Simulation summary

r²SCAN+D3 run on BaN in C2/m finished: volume = 24.1 Å³/atom
r²SCAN+rVV10 run on NbAgCl6 in P312 finished: volume = 26.0 Å³/atom
hybrid DFT (HSE06) run on NaKS2O3 in P-3m1 finished: volume = 19.6 Å³/atom
DFT (r2SCAN) run on HfLaNS2 in Pnma finished: volume = 19.6 Å³/atom
r²SCAN+D4 run on ZrGeTe in P4/nmm finished: volume = 23.1 Å³/atom [expt.: volume 21.42 Å³/atom (diffraction)]
DFT (r2SCAN) run on LaLi2I3 in R-3m finished: volume = 29.0 Å³/atom
DFT (r2SCAN) run on ReV2LiO9 in P4/n finished: volume = 14.1 Å³/atom
DFT (r2SCAN) run on AlTi3H in Pm-3m finished: volume = 13.4 Å³/atom
DFT (r2SCAN) run on Ni5YH in P3m1 finished: volume = 12.0 Å³/atom
DFT (r2SCAN) run on CdAgPd2 in I4/mmm finished: volume = 16.5 Å³/atom
DFT (PBEsol) run on AlCoTh in C2/m finished: volume = 19.0 Å³/atom
DFT (r2SCAN) run on Pb3SrBa3Si in Imm2 finished: volume = 38.0 Å³/atom